DFT results

Crystal  Symmetry  Case  expt.  Theory  Remark  Static dielectric constant
H2 La1 O2 Y1  P$\bar{4}$m2  m/n superlattice, m = 1, n = 1  -  LDA  -  16.3
InAl3Sb4  Pmm2  -  -  GGA-PBEsol  doubtful  14.6
CaSc2SnO6  R3  on the lattice of CaY2SnO6  -  r²SCAN+D3(BJ)  -  21.4
CsAlS2  C2/c  +2.4% uniaxial strain along [010], other dimensions held  -  r²SCAN  -  7.4
MgHgS2  P-4m2  -  -  GGA-PBEsol  doubtful  12.5
Ca3TaN3  Cmcm  -  -  r²SCAN  doubtful  18.2
CsNa2RhCl6  R-3  at 4 GPa  -  r²SCAN  -  4.5
Be1 Cd4 Se3 Te2  Imm2  -  -  r²SCAN  doubtful  11.0
Cs2 F4 Zn1  I4/mmm  -  -  GGA-PBEsol  -  8.9
Hf1 Mg2 O6 Ti1  R3  uniaxially strained by +0.75% along [0001]  -  r²SCAN  -  20.7
La2 Se4 Sn1  C2/m  -  -  GGA-PBEsol  doubtful  33.6
F6 Tl2 Zr1  P$\bar{3}$m1  at 2.5 gigapascals  -  r²SCAN  -  19.3
Ca1 O6 V2  C2/m  (001) biaxial strain, ε = -4.5%  unstrained Ca1 O6 V2 (C2/m): static permittivity = 10.2 (powder, microwave dielectric measurement)  GGA-PBEsol  -  9.8
Ba2 Br6 Rb1 Tl1  R3  fixed KTlBa$_{2}$Br$_{6}$ cell  -  r²SCAN  -  6.6
Na2ZrO3  C2/c  on the lattice of Na2TiO3  -  GGA-PBEsol  -  6.5
Sr6SbAs2Br3  C2/m  -  -  GGA-PBEsol  doubtful  14.1
Ga5 In1 N6  P31m  -  -  r²SCAN  -  10.5
TiO$_{2}$-II  -  (001) biaxial strain, ε = -1%  unstrained TiO2 (rutile, P42/mnm): static permittivity = 173 (single crystal, along the principal crystal axis)  r²SCAN  -  63.2
Cu3TaS2Te2  Cmm2  -3% uniaxial strain along [010]  -  r²SCAN  -  7.7
B1 Ba1 K1 O3  C2/m  -  -  r²SCAN  -  12.1
Li2 Pb1 Ra1 Se4  I$\bar{4}$2m  fixed Li$_{2}$RaGeSe$_{4}$ cell  -  r²SCAN  doubtful  10.5
Ca3 F8 Pb1  Pm$\bar{3}$m  -  -  GGA-PBEsol  -  11.1
Ag1 F6 K1  R$\bar{3}$m  -  -  LDA  -  5.4
Sr5MgSeS5  Cm  -  -  r²SCAN  -  21.9